Computed values

Task: estimate the HSE06 hybrid DFT result for pyrite-type platinum diarsenide.
Answer: cell volume per atom 17.8 Å³/atom
In the lab, it shows a volume of 17.70 Å³/atom (diffraction).

Task: estimate the HSE06 hybrid DFT result for Ni9InSb2 (P-3m1).
Answer: computed energy gap 0.00 eV

Q: What does PET-MAD-S 1.6 (machine-learned potential) give for MgBiS2I (C2/m)?
A: The cell volume per atom is 26.1 Å³/atom.

Q: What does DFT (PBEsol) give for Ti2VMo9 (Immm)?
A: The cell volume per atom is 15.0 Å³/atom.

Task: estimate the DFT-LDA result for ZnAl2Se4 (I-42m).
Answer: cell volume per atom 23.0 Å³/atom
In experiments on ZnAl2Se4 (I-4), the volume is 23.58 Å³/atom (diffraction).

Q: What does DFT (PBEsol) give for VFe (Pm-3m)?
A: The formation energy from the elements is -0.17 eV per atom.

Q: What does HSE06 hybrid DFT give for KNaIn2I3Br (Pm)?
A: The cell volume per atom is 41.0 Å³/atom.

Q: What does MACE-MPA-0 (machine-learned potential) give for Ta6V2CrCo3 (Immm)?
A: The bulk modulus K is 223 GPa.

Task: estimate the PET-MAD-S 1.6 (machine-learned potential) result for lithium hexafluorotantalate (Fm-3m).
Answer: cell volume per atom 14.9 Å³/atom

Task: estimate the r2SCAN+SOC result for Nb3Mo5 (P-4m2).
Answer: cell volume per atom 16.4 Å³/atom

Q: What does MACE-MPA-0 (machine-learned potential) give for IrCu2 (P-62m)?
A: The shear modulus (VRH average) is 25.75 GPa, the Young's modulus E in the Hill approximation is 73.75 GPa, the second-order elastic constant C11 is 226.7 GPa, the second-order elastic constant C12 is 172.0 GPa, the second-order elastic constant C13 is 126.5 GPa and the second-order elastic constant C33 is 332.8 GPa.

Task: estimate the HSE06 hybrid DFT result for Al2TeSe4 (I4/m) (+2% equibiaxial strain in (001)).
Answer: computed direct gap E_g,dir 2.634 eV

Q: What does r2SCAN meta-GGA give for c-zirconium(IV) nitride (I-43d) (+0.5% equibiaxial strain in (110))?
A: The energy relative to the unstrained structure is 0.620 meV/atom and the mean in-plane stress (negative in compression) is 1.740 GPa.

Q: What does PET-OMat-S+D3(BJ) (machine-learned potential) give for KPS2 (P-3m1)?
A: The shear modulus (VRH average) is 30.88 GPa, the Young's modulus E in the Hill approximation is 77.14 GPa, the second-order elastic constant C11 is 89.23 GPa, the second-order elastic constant C12 is 28.45 GPa, the second-order elastic constant C13 is 30.87 GPa and the second-order elastic constant C33 is 103.8 GPa.

Task: estimate the r2SCAN meta-GGA result for WCr2O8 (P-3m1) (remark: doubtful: it includes the strain energy of another functional's geometry).
Answer: formation energy from the elements -1.92 eV per atom

Q: What does r2SCAN meta-GGA give for potassium orthovanadate (I-42m) (+2% equibiaxial strain in (001))?
A: The softest optical mode frequency at q = 0 (negative if unstable) is 55.41 1/cm, the direction-averaged optical dielectric constant is 2.475, the zero-frequency electronic refractive index (directional average) is 1.573 and the Δn (n_e − n_o) is -0.007.